DFT results

AlBN₂ [Pmn2₁], +1% biaxial strain in the (100) plane by HSE06 -> computed minimum direct energy gap 6.074 eV
Rb₂AsPSe₆ [Imm2] by PBEsol -> atomic volume 30.0 A^3/atom
ordered Sn₀.₁Ge₀.₉ [Cm] by HSE12s -> computed E_gap 0.48 eV; vs experiment: Sn0.1Ge0.9 (alloy, Fd-3m): smallest direct gap = 0.53 eV (film, 59 nm, 82 K, photovoltage spectroscopy)
LaBi₂O₄Br [P4/mmm], +1.6% uniaxial strain along [100] by r2SCAN+D3(BJ)-ATM -> strain energy 1.739 meV per atom, uniaxial tensile stress (negative in compression) 1.914 GPa
MgLaNO [Pmc2₁] by r2SCAN (remark: without LO-TO splitting) -> highest-frequency Γ mode without LO–TO splitting 533 cm^-1
Rb2ScCl5 [P4/mmm] by PBEsol -> lowest Γ-point phonon frequency excluding acoustic modes (imaginary reported as negative) 31.75 cm^-1, average high-frequency dielectric constant 2.714, mean long-wavelength refractive index 1.647, birefringence n_∥ − n_⊥ relative to the optic axis 0.051
HfZr₂SiO₈ [P4̄2m], on the lattice of HfZr2TiO8 by r2SCAN+D3(BJ)-ATM -> average high-frequency dielectric constant 4.606, mean long-wavelength refractive index 2.146, birefringence n_∥ − n_⊥ relative to the optic axis -0.009
Nb6PdRh [Pm-3] by sX-LDA -> DOS within ~0.4 eV of E_F 0.773 states/eV per atom
In4N3As [Pmm2] by TPSS -> DOS within ~0.2 eV of E_F 0.098 states/eV per atom
RuAl [P2/m] by r2SCAN -> atomic volume 13.7 A^3/atom; vs experiment: RuAl (Pm-3m): volume = 13.39 Å³/atom (diffraction)
ordered In₀.₂₅Al₀.₂₅Ga₀.₅As₀.₅Sb₀.₅ [Pm] by PET-OMAD-S (machine-learned potential) -> isotropic shear modulus μ (Hill approximation) 27.08 GPa, Hill-averaged Young's modulus 69.53 GPa, highest Γ-point phonon frequency of the simulation cell 327.4 cm^-1, formation energy referenced to the Pm phases of InGa₃As₂Sb₂ and InAl₃As₂Sb₂ 1.950 meV per atom, Hill-averaged Poisson ratio 0.284, Vickers hardness predicted by an empirical model 4.088 GPa
In2GaAlP4 [P3m1], at 2 GPa by PET-MAD-S 1.6 (machine-learned potential) (remark: without LO-TO splitting) -> highest-frequency Γ mode without LO–TO splitting 451 cm^-1
NbOsBi [F-43m] by HSE06 (remark: without LO-TO splitting) -> highest-frequency Γ mode without LO–TO splitting 184 cm^-1
LaTaNbAu₂ [I4̄m2] by PBEsol -> heat of formation -0.13 eV per atom
TiSn₂S₃Se₃ [P3m1] by optB88-vdW -> computed E_gap 0.28 eV
Pb2GeSi5 [P3m1] by PBEsol -> atomic volume 24.6 A^3/atom
Fr₂NaTlF₆ [Fm3̄m] by PBEsol -> bulk modulus K 36 GPa
MgZrSb [P4/nmm] by PBEsol -> atomic volume 22.7 A^3/atom
HgBe3S2Te2 [P3m1] by HSEsol -> computed E_gap 0.00 eV
delta-GaSe [P63mc], +1% uniaxial strain along [1-100] by r2SCAN0 -> computed E_gap 2.64 eV; vs experiment: GaSe (P63mc): band gap = 2.3 eV (film, 3 layers, 77 K, scanning tunnelling spectroscopy)
Pb₃Hg₃SeTe₅ [Pmm2] by HSE06 -> computed E_gap 0.83 eV
HfCuPtPd [Pmmm] by PBEsol -> DOS within ~0.2 eV of E_F 0.793 states/eV per atom, ⟨v_F⟩ 3.020 10⁵ m/s, isotropic shear modulus μ (Hill approximation) 44.36 GPa, Hill-averaged Young's modulus 123.8 GPa, direction-averaged ω_p 4.178 eV, direction-averaged resistivity scaling figure of merit (ρ_0λ) 11.46 10⁻¹⁶ Ω m²
Na₂HfBrI₅ [I4mm] by DD-r2SCANH+SOC -> computed E_gap 4.05 eV
CsNaMoCl₆ [P312] by SevenNet-0 (machine-learned potential) (remark: doubtful: it relaxed to a cell whose proportions differ from the given one's by over 8%) -> lowest Γ-point phonon frequency excluding acoustic modes (imaginary reported as negative) 10.55 cm^-1
CaF2-type CrO₂ by LDA -> net magnetic moment μ 0.67 μ_B/atom; vs experiment: CrO2 (P42/mnm): saturation moment per atom = 0.677 μB (0 K)
Sr₂NiCuSb₂ [P6̄m2] by LDA -> atomic volume 23.8 A^3/atom
CoAuSn₄ [P4/mmm] by PBEsol -> ρ_0λ within the basal plane 15.27 10⁻¹⁶ Ω m², ρλ along the c-axis 13.05 10⁻¹⁶ Ω m², Hill-averaged Poisson ratio 0.373, longitudinal wave velocity of the polycrystalline aggregate 3.628 km/s, transverse elastic wave velocity in the polycrystal 1.635 km/s, Debye temperature derived from elastic moduli 196.4 K
ordered Sc₀.₂₅In₀.₂₅Al₀.₅N [P4̄m2] by HSE06 -> computed E_gap 3.12 eV
Ba2CaB2Se4S2 [P-1] by PBEsol (remark: doubtful) -> average electron effective mass 0.91 mₑ
KTlCu₄Nb₂S₈ [Pm], -1% biaxial strain in the (100) plane by HSE06 -> computed minimum direct energy gap 2.501 eV
Cs₂TeO₄ [I4̄2m] by LDA (remark: without LO-TO splitting) -> highest-frequency Γ mode without LO–TO splitting 781 cm^-1
Li2AlGaSe4 [I-4] by PBEsol -> bulk modulus K 39 GPa